With DFT-PBE, we obtain for L10 PdCo (spins antiparallel between neighbouring (110) planes) a density of states within about 0.4 eV of the Fermi level of 2.155 states/eV per atom, a largest spin moment on one atom of 1.490 μB and an energy relative to the ferromagnetic start of 319.6 meV per Co atom. In the lab, PdCo (alloy, Fm-3m) shows an ordered moment of 2 μB (for Co, neutron diffuse scattering).
With DFT-HSE06, we obtain for Ba3HfTi2O9 (space group P4/mmm) (+2.25% shear strain between [100] and [001]) a theoretical band gap of 3.1 eV.
Calculations on ZrP (space group Fm-3m) (at 7.5 GPa) with optB88-vdW yield a volume of 18 Å³/atom. Experiment gives ZrP (Fm-3m) at ambient pressure a volume of 18.30 Å³/atom (diffraction).
With B3PW91, we obtain for AlB3Sb4 (space group P-43m) a theoretical band gap of 1.0 eV.
Calculations on GaCl2 (gallium(II) chloride) (space group Pnna) (biaxial ε_∥ = -1.5%, (001) plane) with DFT-PBEsol yield a lattice constant a of 6.974 Å, a lattice constant b of 9.320 Å, a lattice constant c of 9.593 Å, a density of 2.996 g/cm³, a mean distance to the nearest neighbour of 2.329 Å and a shortest distance from Cl to its first shell of neighbours of 2.186 Å. In the lab, GaCl2 (Pnna) shows a = 7.223, b = 9.721, c = 9.542 Å (diffraction, on the paper's own axes). In the lab, unstrained GaCl2 (Pnna) shows a density of 2.74 g/cm³.
With PET-OMat-S+D3(BJ) (machine-learned potential), we obtain for Ga2S2Te (space group I4_1md) (remark: without LO-TO splitting) a highest zone-center phonon of 379 cm-1.
Calculations on SnPb3C2 (space group P-3m1) with DFT-PBEsol yield a theoretical band gap of 0.0 eV.
Calculations on Be2Hf2AlSb (space group P-6m2) with DFT-PBE yield a density of states within about 0.2 eV of the Fermi level of 0.164 states/eV per atom.
Calculations on 2H-silicon carbide (space group P6_3mc) (biaxial ε_∥ = +0.75%, (0001) plane) with DFT-PBE yield a theoretical smallest direct gap of 3.826 eV. As measured, unstrained SiC (cubic, F-43m) has a smallest direct gap of 6.0 eV (300 K).
Calculations on ZnGa6SiN8 (space group P-42m) with AM05 yield an electron effective mass of 0.19 m_e.
Calculations on zincblende beryllium selenide (space group F-43m) ([110], [001] shear strain component = +1.5%) with DFT-PBE yield a theoretical smallest direct gap of 4.171 eV. In the lab, unstrained BeSe (zincblende, F-43m) shows a smallest direct gap of 5.5 eV (direct gap at zone centre).
Calculations on Co8MoNb2Ta (space group P3m1) with DFT-PBE yield a formation energy of -0.1 eV/atom.
Calculations on lead-tin yellow type I (Pb2SnO4) (space group P4_2/mbc) (under 6 GPa) with DFT-PBE yield a change in volume of -9.372 %.
Calculations on HfZr3S8 (space group R-3m) with DFT-PBEsol yield a theoretical band gap of 0.0 eV.
Calculations on quartz-type germania with HSEsol yield a theoretical band gap of 5.2 eV. Measurements on it find a band gap of 6.6 eV (hexagonal, quartz type).
With DFT-PBEsol, we obtain for SiGe (space group P63mc) (-4.5% biaxial strain in the (0001) plane, other dimensions held) an energy relative to the unstrained cell of 64.06 meV/atom and a mean in-plane stress, positive in tension of -11.50 GPa.